Calculated properties

Compound; Space group; Functional; Result; observed
3R-ZrCl2; -; SCAN; "lattice parameter a 3.398 angstrom; c 19.883 angstrom"; a = 3.38 Å (3-layer polytype)
PdGa; P213; HSE06+D3; lattice parameter a 4.829 angstrom; a = 4.88 Å (FeSi type (B20))